Calculated properties

According to HSE06, beta-Sn (+1% uniaxial strain along [001], other dimensions held) has a calculated band gap of 0.00 eV. In the lab, unstrained Sn (I41/amd) shows a band gap of 0 eV (a metal, no gap).
At the r2SCAN level, N<sub>3</sub>Na in #12 shows a highest zone-centre vibration of the computed cell of 2195 cm⁻¹.
According to PBEsol, HgCdTe2 in Pmc21 has a volume of 34.4 Å³/atom.
According to r2SCAN, CsLiZnS2 in I-4m2 has a calculated band gap of 3.19 eV.
According to PET-OMat-S (machine-learned potential), KLi<sub>2</sub>S<sub>2</sub>SbSe<sub>2</sub> in #42 has a shear modulus (Hill average) of 10.61 GPa, a Young's modulus (Hill average) of 27.25 GPa, a highest zone-centre vibration of the computed cell of 357.1 cm⁻¹, an energy of mixing from KLi2SbSe4 and KLi2SbS4 in the I-42m structure of 5.395 meV/atom, a Poisson's ratio (Hill average) of 0.284 and a longitudinal speed of sound in a polycrystal of 3.374 km/s.
At the PET-OMat-S (machine-learned potential) level, CaScTeSe in R3m shows a lowest optical phonon at the zone centre (negative if imaginary) of 115.5 cm⁻¹.
At the r2SCAN+D3(BJ) level, Bi<sub>7</sub>SbSe<sub>12</sub> in #6 shows a hole mass (harmonic mean over directions) of 1.288 m_e, a highest zone-centre vibration of the computed cell of 209.9 cm⁻¹ and an energy of mixing from Sb2Se3 and Bi2Se3 in the Pnma structure of 0.609 meV/atom.
At the MS2 level, Co<sub>2</sub>CuNb in #123 shows a density of states within about 0.2 eV of the Fermi level of 0.213 states/eV per atom and a mean Fermi velocity of 4.259 10⁵ m/s.
At the PET-OMat-S (machine-learned potential) level, CaPdZnGa2 in I-4m2 shows a shear modulus (Hill average) of 13.76 GPa, a Young's modulus (Hill average) of 38.59 GPa, an elastic constant C11 of 86.69 GPa, an elastic constant C12 of 41.37 GPa, an elastic constant C13 of 62.73 GPa and an elastic constant C33 of 98.36 GPa.
At the r2SCAN+rVV10 level, Se<sub>6</sub>Sn<sub>2</sub>Ti in #12 shows a lattice constant a of 13.88 Å, a lattice constant b of 3.740 Å, a lattice constant c of 9.082 Å, a density of 5.553 g/cm³, a mean distance to the nearest neighbour of 2.636 Å and a β of the conventional cell of 105.7 °.
At the CHGNet 0.3.0 (machine-learned potential) level, orthorhombic O<sub>3</sub>W in #60 (+1% uniaxial strain along [100]) shows an energy relative to the unstrained cell of 0.908 meV/atom and a uniaxial stress, positive in tension of 1.696 GPa.
According to PBEsol, AlO<sub>3</sub>Y in #155 has a long-wavelength refractive index (mean over directions) of 1.993 and a birefringence (extraordinary less ordinary index) of -0.080. Experimentally, AlO3Y (Pnma) has a refractive index of 1.938 (at 589 nm) and a size of the birefringence of 0.017 (single crystal, at 589 nm).
According to optB88-vdW, NPV<sub>2</sub> in #194 has a density of states within about 0.2 eV of the Fermi level of 0.714 states/eV per atom.
At the TPSSh level, Sr2AgP in R-3m shows a calculated smallest direct gap of 1.127 eV.
At the r2SCANh level, Cs2NaInI4 in P2/m (+1% biaxial strain in the (001) plane) shows a calculated smallest direct gap of 3.697 eV.
At the BEEF-vdW level, AsF<sub>6</sub>Tl in #148 (-3% biaxial strain in the (11-20) plane) shows a volume of 16.6 Å³/atom.